DFT results

At the PET-OMat-S (machine-learned potential) level, InCd2Ag4Pd in No. 166 (under an applied pressure of 3 GPa) shows a V/N of 18 A^3/atom.
At the GGA-PBE level, Re3VZr2 in No. 194 shows a V/N of 17 A^3/atom.
According to GGA-PBEsol, CuNi in No. 221 has a V/N of 11 A^3/atom.
At the GGA-PBEsol level, MgB2Ge2 in No. 58 shows a V/N of 15 A^3/atom.
At the rev-vdW-DF2 level, ordered Sn0.125Ge0.875Se in No. 8 (uniaxial strain ε = +1% along [100]) shows a V/N of 24 A^3/atom.
At the DFT-LDA level, AlP in No. 187 shows a V/N of 16 A^3/atom.
According to GGA-PBEsol, ordered In0.5Ga0.5N in No. 115 has a V/N of 13 A^3/atom.
According to rev-vdW-DF2, ordered WS0.5SeTe0.5 in No. 156 (P3m1 ordering, 9% unlike pairs) has a V/N of 21 A^3/atom.
According to GFN1-xTB (tight binding), 27R-SiC in R3m (+2% biaxial strain in the (0001) plane) has a V/N of 12 A^3/atom. When unstrained SiC (27-layer polytype, R3m) is measured, the volume is 10.34 Å³/atom (diffraction).
According to GGA-PBE, Ti3Hf3CN5 in No. 10 has a V/N of 11 A^3/atom.
According to GGA-PBE, Zn3Mn in No. 123 (ε_biax = +2.25% in the (100) plane) has a V/N of 14 A^3/atom. Experiment gives unstrained Zn3Mn (Pm-3m) a volume of 14.38 Å³/atom (diffraction).
At the MACE-MPA-0 (machine-learned potential) level, Ni2Ge in No. 194 shows a V/N of 12 A^3/atom.
At the Stillinger-Weber (force field) level, ordered ZnS0.25Se0.5Te0.25 in No. 5 shows a V/N of 24 A^3/atom.
According to GGA-PBEsol, Ta2S5 in No. 12 (under an applied pressure of 1 GPa) has a V/N of 24 A^3/atom.
According to WC, rutile (TiO2) has a V/N of 10 A^3/atom. Experimentally, it has a volume of 10.41 Å³/atom (diffraction).
At the GGA-PBEsol level, PbRu2NbO6 in P4/mmm shows a V/N of 11 A^3/atom.